## Mn<sub>3</sub>FePt<sub>2</sub> (P4/mmm, tetragonal)
MACE-MPA-0 (machine-learned potential) results
V/N: 13.9 Å^3/atom

## MgLi<sub>3</sub> (Pm-3m, cubic)
LDA results
DOS within ~0.2 eV of E<sub>F</sub>: 0.462 states/eV per atom

## B2 TiAu, at 7.5 GPa
AM05 results
V/N: 15.9 Å^3/atom
experiment: TiAu (Pm-3m) at ambient pressure: volume 17.23 Å³/atom (diffraction)

## Cd5S3SeTe (R3m)
SevenNet-l3i5 (machine-learned potential) results
second-order elastic constant C<sub>44</sub>: 25.70 GPa
ν<sub>H</sub>: 0.333
v<sub>L</sub> (polycrystal): 3.903 km/s
v<sub>t</sub> (polycrystal): 1.952 km/s
θ<sub>D</sub> from elastic constants: 229.7 K

## wurtzite CdTe (P6<sub>3</sub>mc, hexagonal)
B3LYP results
calculated E<sub>gap</sub>: 1.67 eV
experiment: CdTe (P63mc): band gap 1.47 eV (film, UV-Vis absorption)

## BaTi<sub>2</sub>AlO<sub>6</sub> (Cm, monoclinic), +1% uniaxial strain along [001]
PBEsol results
total magnetic moment per atom: 0.10 μ_B/atom

## HMnOI (Pmc21), -3% biaxial strain in the (010) plane
DSH results
total magnetic moment per atom: 0.00 μ_B/atom

## Pb<sub>2</sub>SnHg<sub>2</sub>S<sub>5</sub> (R3m, rhombohedral)
SevenNet-l3i5 (machine-learned potential) results
enthalpy of formation: -0.28 eV per atom